| Crystal | Space group | System | experiment | Theory | Remark | Computed smallest direct gap [eV] |
|---|---|---|---|---|---|---|
| BaCaTi2O6 | P-6m2 | - | - | DFT-PBE | - | 1.619 |
| Mg4TiSnO8 | F-43m | +3% shear strain between [110] and [001] | - | DFT-HSE06 | - | 4.670 |
| MgO | #225 | - | band gap 7.77 eV (reflectance) | GW (G0W0 from LDA) | - | 7.190 |
| LiNa5S6 | #38 | -2.25% (001) biaxial strain, out-of-plane dimension fixed | - | DFT-r2SCAN | - | 2.042 |
| YGe2SbTe5 | #156 | +2.4% strain along the [0001] axis, no transverse cell relaxation | - | HSE06@PBE | - | 0.916 |
| Sn2S3Se | P3m1 | at 0.5 GPa | - | HSE06@PBE | - | 1.712 |
| rock-salt LiCl | Fm-3m | - | band gap 9.3 eV (NaCl structure) | DFT-PBEsol | - | 6.373 |
| W2TeSe3 | - | sheet | - | DFT-PBE | - | 1.411 |
| Lu2CH2 | #119 | - | - | HSE06@PBE | - | 2.180 |
| SiO2 | I41/amd | at 1.5 GPa | SiO2 (P42/mnm) at ambient pressure: optical gap 8.75 eV (single crystal, 290 K, optical absorption threshold) | LDA (VWN) | - | 6.511 |
| NaLi2As | #225 | - | - | PBEsol0 | - | 3.486 |
| GaN | #187 | - | GaN (2H, P63mc): band gap 3.4 eV | HSE06@PBE | - | 2.834 |
| GeSi5C6 | Cm | on the lattice of PbSi5C6 | - | HSE06@PBE | - | 2.549 |
| S | P3221 | - | - | GW (G0W0 from LDA) | - | 4.417 |
| TlCsI2 | #164 | - | - | DFT-PBEsol | - | 2.788 |
| AlBN2 | #187 | - | - | DFT (LDA) | - | 2.243 |
| In2PAs | P-4m2 | - | - | GW (G0W0 from PBE) | - | 0.602 |
| Ga3P2Sb | I-4m2 | -1.5% biaxial strain in the (110) plane | Ga3P2Sb (alloy, F-43m): band gap 1.7 eV (film, spectroscopic ellipsometry) | PBE+SOC | - | 0.387 |
| AsSbSTe2 | #160 | at 2 GPa | - | HSE06@PBE | doubtful: the step to a band edge, which was taken from another method's bands, may not hold here | 0.251 |
| HfCl4 | #13 | uniaxially strained by -3% along [001] | - | HSE06@PBE | - | 5.553 |
| Ga3Sc4BN8 | #6 | at 6 GPa | - | DFT-HSE06 | - | 3.549 |
| Al3PAs2 | #119 | uniaxially strained by +3.6% along [001] | - | HSE06@PBE | - | 2.610 |
| KTaO3 | Pm-3m | -3.6% biaxial strain in the (001) plane, other dimensions held | unstrained KTaO3 (Pm-3m): smallest direct gap 4.35 eV (single crystal, spectroscopic ellipsometry) | GW (G0W0 from LDA) | - | 4.454 |
| HfZrSe4 | #115 | - | - | PBE0@PBE | - | 1.910 |